Computed values

With r²SCAN, we obtain for the tetragonal Cu2LuO4 (112) surface in I41/a, tetragonal (remark: may be polar) a γ_surf of 1.63 J/m2.

Calculations on naquite (iron monosilicide) (without spin polarization) with r²SCAN yield a calculated direct gap E_g^dir of 0.34 eV. As measured, FeSi (cubic FeSi (B20), P213) has a smallest direct gap of 0.07 eV (single crystal, 7 K, spectroscopic ellipsometry).

Calculations on tetragonal TiCrSbO6 in P42nm, tetragonal with r2SCAN+U yield a cell volume per atom of 10.7 A^3/atom.

With r2SCAN+rVV10, we obtain for FeB-type YCu in Pnma a cell volume per atom of 21.2 A^3/atom.

Calculations on orthorhombic MnCrB2 in Amm2, orthorhombic with GGA-PBEsol yield a maximum magnetic moment on an individual atom of 1.54 μ_B, a J_s of 0.00 T, a spin polarization ratio at the Fermi energy (absolute value) of 0.00 % and an energy advantage of parallel spin alignment over the best alternative arrangement of -37 meV per magnetic atom.

Calculations on strontium fluorapatite (Sr5(PO4)3F) with HSE yield a calculated direct gap E_g^dir of 7.15 eV.

Calculations on monoclinic Sc5SbTe5 in C2/m, monoclinic with r2SCAN+rVV10 yield a hyperbolic bandwidth of 0.00 eV, a chroma √(a*² + b*²) of 4, a color coordinate L* of 65.6, an a* (redness/greenness) of -3, a yellowness (b*) of -3 and a minimum plasma energy over polarizations of 2.75 eV.

With r2SCAN+rVV10, we obtain for monoclinic hafnium triselenide in P21/m, monoclinic a cell volume per atom of 23.6 A^3/atom.